DFT results

When Ga2AsP (alloy, F-43m) is measured, the band gap is 2.0 eV (300 K). r²SCANh predicts that chalcopyrite Ga2AsP has a calculated bandgap energy of 2.18 eV.